First-principles data

LiMg2Ag (space group Fm-3m, No. 225) was studied in DFT-PBE, where its V/N equals 18.6 Å³/atom. Si5C4Ge (space group I-4, No. 82) (under biaxial strain of -1% in the (001) plane) was studied in PET-OMAD-S+D3(BJ) (machine-learned potential), where its V/N equals 11.6 Å³/atom. Within DFT-PBE, D022 NbPd3 (space group I4/mmm, No. 139) (under biaxial strain of -2.4% in the (100) plane) is found to have a V/N of 15.4 Å³/atom. Experiment gives unstrained NbPd3 (I4/mmm) a volume of 15.01 Å³/atom (diffraction). Within optB88-vdW, LiAg2 (space group P-3m1, No. 164) is found to have a V/N of 17.1 Å³/atom. Within DFT-PBE, MgZnSn2O6 (space group Cm, No. 8) is found to have a V/N of 14.4 Å³/atom. AlB2N3 (space group Cm, No. 8) (under an applied pressure of 12 GPa) was studied in DFT (LDA), where its V/N equals 8.1 Å³/atom. Within DFT-PBE, Sc3CoC4 (space group Immm, No. 71) is found to have a V/N of 11.1 Å³/atom. Experimentally, it has a volume of 11.11 Å³/atom (293 K, diffraction). Within DFT-PBEsol, β-Li2SO4 (space group P21/c) (-0.75% uniaxial strain along [010]) is found to have a V/N of 11.8 Å³/atom. In the lab, unstrained Li2SO4 (P21/c) shows a volume of 11.70 Å³/atom (diffraction). Ge2Si (space group C2/m, No. 12) (under biaxial strain of +1% in the (001) plane) was studied in GFN1-xTB (tight binding), where its V/N equals 23.8 Å³/atom. lithium zinc nitride (space group F-43m, No. 216) was studied in DFT-PBEsol, where its V/N equals 9.6 Å³/atom. As measured, LiZnN (F-43m) has a volume of 9.67 Å³/atom (diffraction). Within DFT-PBEsol, Ta3V3B8 (space group Cm, No. 8) is found to have a V/N of 9.3 Å³/atom. cubic boron nitride (under biaxial strain of -1% in the (001) plane) was studied in GFN1-xTB (tight binding), where its V/N equals 5.8 Å³/atom. In experiments on unstrained BN (F-43m), the volume is 5.91 Å³/atom (diffraction). 4H-carborundum (space group P63mc, No. 186) (under biaxial strain of -1.5% in the (0001) plane) was studied in Vashishta (force field), where its V/N equals 10.1 Å³/atom. In the lab, unstrained SiC (R3m) shows a volume of 10.34 Å³/atom (diffraction). SrAl4 (space group I4/mmm, No. 139) (under biaxial strain of -0.8% in the (100) plane) was studied in DFT-PBEsol, where its V/N equals 21.6 Å³/atom. Within DFT-PBEsol, Ba2TiNbS6 (space group P-3m1, No. 164) ([1-100] axis strained uniaxially by -0.8%) is found to have a V/N of 22.3 Å³/atom. Within DFT-PBEsol, InScO3 (space group P3m1) (+2.4% biaxial strain in the (11-20) plane) is found to have a V/N of 11.9 Å³/atom.